DFT results

With PET-OMAD-S (machine-learned potential), we obtain for wurtzite BP (space group P63mc) (+2% biaxial strain in the (0001) plane) an energy difference ΔE with respect to the unstrained lattice of 11.90 meV per atom and a direction-averaged in-plane stress σip (positive for tension) of 7.939 GPa.

Calculations on fcc Pt (under 10 GPa pressure) with DFT-LDA yield a volume of 14 Å^3/atom. In the lab, Pt (Fm-3m) at ambient pressure shows a volume of 15.09 Å³/atom (diffraction).

Calculations on HgCdSeTe (space group Pmm2) (at the lattice parameters of HgZnSeTe) with GGA-PBEsol yield a computed electronic band gap of 0.0 eV.

Calculations on α-quartz SiO2 ((0001) plane strained biaxially by +1.5%) with Vashishta (force field) yield a volume of 13 Å^3/atom. When unstrained SiO2 (P3221) is measured, the volume is 12.55 Å³/atom (diffraction).

With GGA-PBEsol, we obtain for Tl (space group Im-3m) an elastic stiffness constant C44 of 13.14 GPa, a Voigt-Reuss-Hill Poisson ratio ν_VRH of 0.402, a polycrystalline longitudinal sound velocity of 1.980 km s⁻¹, a transverse elastic wave velocity in the polycrystal of 0.800 km s⁻¹ and a Debye temperature from elastic constants of 88.26 K. In experiments on it, the C44 is 12 GPa (at 523 K, by inelastic neutron scattering). In experiments on Tl (P63/mmc), the transverse speed of sound is 480 m/s and the Debye temperature is 96 K (298 K, calorimetric, room temperature fit). In experiments on Tl (hcp, P63/mmc), the longitudinal speed of sound is 1630 m/s. In experiments on Tl (hexagonal), the Poisson's ratio is 0.45 (polycrystal, derived from measured elastic moduli).

With HSE06@PBE, we obtain for BaWO4 (space group I41/a) (on the lattice of PbWO4) a computed Eg^dir of 6.455 eV.

Calculations on antifluorite Rb2Se (under 1 GPa pressure) with r²SCAN (remark: doubtful) yield a direction-averaged hole mass mh (harmonic mean) of 2.467 m0.

Calculations on LiBSnO4 (space group I-4) with PET-OMat-S (machine-learned potential) yield a min. optical phonon freq. at Γ (imag. as negative) of 187.3 1/cm, a direction-averaged lattice contribution to the thermal conductivity at 300 K of 7.811 W m-1 K-1, a lattice thermal conductivity κ⊥ (normal to c) at 300 K of 8.016 W m-1 K-1, a c-axis κ_lat at 300 K of 7.403 W m-1 K-1 and a mean phonon thermal conductivity κph at 300 K, excluding phonon-isotope scattering of 8.013 W m-1 K-1.

With GGA-PBE, we obtain for B3 AlAs a GH of 39.86 GPa, a Hill-averaged Young's modulus of 99.85 GPa, an elastic stiffness constant C11 of 103.9 GPa, an elastic stiffness constant C12 of 48.84 GPa, an elastic stiffness constant C44 of 51.06 GPa and a Voigt-Reuss-Hill Poisson ratio ν_VRH of 0.252. In the lab, it shows a shear modulus of 44 GPa, a Young's modulus of 116 GPa, a C11 of 119.9 GPa (zincblende), a C12 of 57.5 GPa (zincblende), a C44 of 59.4 GPa (cubic, 298 K) and a Poisson's ratio of 0.27.

Calculations on AlBN2 (space group R3m) with GGA-PBEsol yield a min. optical phonon freq. at Γ (imag. as negative) of 301.0 1/cm, a direction-averaged lattice contribution to the thermal conductivity at 300 K of 31.27 W m-1 K-1, a lattice thermal conductivity κ⊥ (normal to c) at 300 K of 27.09 W m-1 K-1, a c-axis κ_lat at 300 K of 39.64 W m-1 K-1 and a mean phonon thermal conductivity κph at 300 K, excluding phonon-isotope scattering of 31.65 W m-1 K-1.

With GGA-PBE, we obtain for body-centered cubic Pb (remark: doubtful: it includes the strain energy of another functional's geometry) an E − E_fcc of 50.60 meV per atom.

With PET-OMat-S (machine-learned potential), we obtain for B32 LiAl (+2% [110] uniaxial strain) an energy difference ΔE with respect to the unstrained lattice of 1.555 meV per atom and a uniaxial stress σ (positive in tension) of 1.543 GPa.

Calculations on HfNbC2 (space group I41/amd) (on the lattice of HfZrC2) with GGA-PBEsol yield a N(E) within ~0.2 eV of EF of 0.293 states/eV per atom.

With GGA-PBEsol, we obtain for Ga3NP2 (space group I-4m2) ((001) plane strained biaxially by +0.75%) (remark: without LO-TO splitting) an ω_max(Γ) of 472 1/cm.

With PET-OMat-S (machine-learned potential), we obtain for TiTaWC3 (space group I4mm) a min. optical phonon freq. at Γ (imag. as negative) of 109.0 1/cm.

With GGA-PBEsol, we obtain for TaMo3 (space group P4/mmm) a volume of 16 Å^3/atom.

Calculations on LiPd (space group P-6m2) with r²SCAN yield a N(E) within ~0.2 eV of EF of 0.281 states/eV per atom, a ⟨vF⟩ of 8.111 10⁵ m/s, a Drude plasma energy ħω_p averaged over directions of 6.261 eV, a bare in-plane plasma frequency ωp,ab of 7.265 eV, a ħω_p,c of 3.469 eV and an orientationally averaged ρλ figure of merit of 12.27 10⁻¹⁶ Ω m².

With GLLB-SC, we obtain for InGaN2 (space group R-3m) (+1% [0001] uniaxial strain) a computed electronic band gap of 1.5 eV. As measured, In0.5Ga0.5N (alloy, wurtzite, P63mc) has a band gap of 1.75 eV (film, 295 K, optical absorption).

With GGA-PBE, we obtain for NiAs-type SnCu ((0001) plane strained biaxially by -2.4%) a volume of 19 Å^3/atom. In experiments on unstrained SnCu (P63/mmc), the volume is 19.33 Å³/atom (diffraction).

With WC, we obtain for MAX-phase Ti2AlN a volume of 13 Å^3/atom.

Calculations on ScAlN2 (space group P3m1) (-4.5% biaxial strain parallel to (0001), zero out-of-plane strain) with GGA-PBEsol yield an average nearest-neighbour interatomic distance of 1.885 angstrom, a shortest Al–X distance (X in the first shell) of 1.840 angstrom and a longest Al bond length in the first coordination shell of 1.901 angstrom.

Calculations on strontiofluorite (SrF2) ((001) plane strained biaxially by -0.8%) with GGA-PBEsol (remark: without LO-TO splitting) yield an ω_max(Γ) of 292 1/cm. Experiment gives unstrained SrF2 (fluorite, Fm-3m) a highest zone-centre phonon of 383 cm⁻¹ (300 K).

With r²SCAN, we obtain for K2PdF4 (space group P4/mmm) a ΔEf of -2.4 eV/atom.

Calculations on antifluorite Na2S ((001) plane strained biaxially by +1%) with GGA-PBEsol yield a crystal density of 1.864 g/cm3, an average nearest-neighbour interatomic distance of 2.826 angstrom, a shortest S–X distance (X in the first shell) of 2.826 angstrom, a longest S bond length in the first coordination shell of 2.826 angstrom and a lattice strain Δd/d0 of the (001) planes of -0.589 %. When unstrained Na2S (Fm-3m) is measured, the density is 1.856 g/cm³ (293 K).